DFT results

Q: What does SevenNet-0 (machine-learned potential) give for TiO2 (space group P42/nmc)?
A: The volume per atom is 10.1 Å³/atom.
In the lab, TiO2 (P42/mnm) shows a volume of 10.41 Å³/atom (diffraction).

Q: What does SevenNet-0+D3(BJ) (machine-learned potential) give for ordered Ge<sub>0.25</sub>Si<sub>0.75</sub>O<sub>2</sub> (space group No. 143)?
A: The volume per atom is 16.1 Å³/atom.

Task: estimate the PBE+D3(BJ) result for wurtzite InSb.
Answer: volume per atom 35.0 Å³/atom
In experiments on InSb (F-43m), the volume is 33.85 Å³/atom (diffraction).

Task: estimate the MACE-MPA-0 (machine-learned potential) result for ordered ZnS<sub>0.875</sub>Se<sub>0.125</sub> (space group No. 156).
Answer: volume per atom 20.6 Å³/atom